As4Se4 (P21/c): calculated and measured properties

Formation energy: experiment: -154 kJ/mol, or -0.2 eV/atom (formation enthalpy, monoclinic, 298.15 K) | calculated: r2SCAN+D4 -0.111 eV/atom; HSE06+D3 -0.084 eV/atom; r2SCAN+rVV10 -0.108 eV/atom; DFT-r2SCAN -0.12 eV/atom
Density: experiment: 4.811 g/cm³ (monoclinic) | calculated: r2SCAN+rVV10 4.75 g/cm³; HSE06+D3 5.23 g/cm³; DFT-r2SCAN 4.36 g/cm³; r2SCAN+D4 4.68 g/cm³; r2SCAN+D3(BJ) 4.768 g/cm³
Volume: experiment: 26.63 Å³/atom (diffraction) | calculated: DFT-r2SCAN 29.31 Å³/atom; HSE06+D3 24.42 Å³/atom; MACE-MPA-0+D3(BJ) (machine-learned potential) 27.13 Å³/atom; r2SCAN+D3(BJ) 26.79 Å³/atom; r2SCAN+D4 27.33 Å³/atom; PET-OMAD-S+D3(BJ) (machine-learned potential) 22.39 Å³/atom; r2SCAN+rVV10 26.89 Å³/atom; rev-vdW-DF2 25.99 Å³/atom